ordered Ga<sub>0.5</sub>Al<sub>0.5</sub>P (Cm) by MACE-MPA-0 (machine-learned potential) => mean atomic volume 20.8 Å3/atom
LiSbSe<sub>2</sub> (P3m1) by PBEsol => mean atomic volume 28.0 Å3/atom
CdN<sub>2</sub>Si (R3m) by MACE-MPA-0 (machine-learned potential) => mean atomic volume 12.6 Å3/atom
CsCl-type IrZr by BLYP => mean atomic volume 18.8 Å3/atom [experiment: volume 18.26 Å³/atom (diffraction)]
ordered Ge<sub>0.25</sub>Si<sub>0.75</sub>O<sub>2</sub> (C2/m) by r2SCAN+D3(BJ) => mean atomic volume 8.1 Å3/atom
ordered Zr<sub>0.25</sub>Hf<sub>0.25</sub>Ti<sub>0.5</sub>O<sub>2</sub> (P-1) by SevenNet-0 (machine-learned potential) => mean atomic volume 11.8 Å3/atom
Au<sub>2</sub>IS<sub>3</sub> (R-3m) by PBEsol => mean atomic volume 23.5 Å3/atom
ordered Mg<sub>0.4</sub>Cd<sub>0.6</sub>O (R3m) by PBE => mean atomic volume 15.1 Å3/atom
CoRuSi<sub>4</sub> (R-3m) by PBE => mean atomic volume 14.1 Å3/atom
Ge<sub>2</sub>O<sub>6</sub>Sn (C222), at 4 GPa by PBE => mean atomic volume 17.7 Å3/atom
ordered W<sub>0.5</sub>Mo<sub>0.5</sub>S<sub>1.5</sub>Se<sub>0.5</sub> (P3m1), +1% biaxial strain in the (0001) plane by optB88-vdW => mean atomic volume 19.3 Å3/atom
ClF<sub>6</sub>K<sub>2</sub>Pb (Fm-3m), at 1 GPa by rev-vdW-DF2 => mean atomic volume 20.7 Å3/atom
Sc<sub>2</sub>Se<sub>2</sub>Te (R3m) by LDA => mean atomic volume 23.7 Å3/atom
rock-salt HNa, -0.75% biaxial strain in the (001) plane by PET-OMAD-S (machine-learned potential) => mean atomic volume 13.6 Å3/atom [experiment: unstrained HNa (Fm-3m): volume 14.53 Å³/atom (diffraction)]
I<sub>2</sub>SSb<sub>2</sub>Se (P2<sub>1</sub>/m), -1.6% uniaxial strain along [001] by PBE+D3(BJ) => mean atomic volume 29.5 Å3/atom
ordered Sc<sub>0.5</sub>Al<sub>0.5</sub>N (P3m1) by rSCAN => mean atomic volume 12.3 Å3/atom
defect chalcopyrite CdGa<sub>2</sub>Se<sub>4</sub> by PBEsol => mean atomic volume 25.4 Å3/atom [experiment: volume 25.28 Å³/atom (diffraction)]
Al<sub>3</sub>C<sub>3</sub>Sc (P6<sub>3</sub>/mmc) by r2SCAN => mean atomic volume 11.6 Å3/atom [experiment: volume 11.68 Å³/atom (diffraction)]
Al (Fm-3m), +1% uniaxial strain along [111] by PET-OMAD-S (machine-learned potential) => mean atomic volume 16.3 Å3/atom [experiment: unstrained Al (Fm-3m): volume 16.60 Å³/atom (diffraction)]
Ni<sub>3</sub>Pt (Pmmm), +1.6% uniaxial strain along [010] by WC => mean atomic volume 11.8 Å3/atom
BrCl<sub>5</sub>Na<sub>6</sub> (Cmmm) by PBE => mean atomic volume 23.7 Å3/atom
HfMg (P-6m2) by PET-OMat-S (machine-learned potential) => mean atomic volume 22.0 Å3/atom
Fe<sub>2</sub>Mn (P-3m1), +0.75% biaxial strain in the (10-10) plane by SevenNet-0 (machine-learned potential) => mean atomic volume 11.3 Å3/atom
ordered SnSe<sub>0.25</sub>Te<sub>0.75</sub> (P4/mmm), -3% biaxial strain in the (001) plane by r2SCAN => mean atomic volume 29.2 Å3/atom
AgMo (Cmmm), -0.8% biaxial strain in the (001) plane by PET-OMat-S (machine-learned potential) => mean atomic volume 16.2 Å3/atom
antifluorite Li2Te (Fm-3m), at 2 GPa by CHGNet 0.3.0 (machine-learned potential) => mean atomic volume 21.5 Å3/atom [experiment: Li2Te (Fm-3m) at ambient pressure: volume 22.93 Å³/atom (diffraction)]
ordered Hf<sub>0.5</sub>Zr<sub>0.5</sub>O<sub>2</sub> (Pban) by r2SCAN => mean atomic volume 11.1 Å3/atom
ordered Hf<sub>0.75</sub>Ti<sub>0.25</sub>B (Cmmm), at 6 GPa by r2SCAN => mean atomic volume 13.0 Å3/atom
D022 Al<sub>3</sub>Nb, at 3 GPa by r2SCAN => mean atomic volume 15.4 Å3/atom
PbSi5C5Sn (P3m1) by LDA => mean atomic volume 13.2 Å3/atom
antifluorite Be<sub>2</sub>C, +1.6% biaxial strain in the (110) plane by PBEsol => mean atomic volume 6.9 Å3/atom [experiment: unstrained Be2C (Fm-3m): volume 6.77 Å³/atom (diffraction)]
C<sub>5</sub>MoNb<sub>2</sub>Ti<sub>2</sub> (R-3m) by MACE-MPA-0 (machine-learned potential) => mean atomic volume 10.7 Å3/atom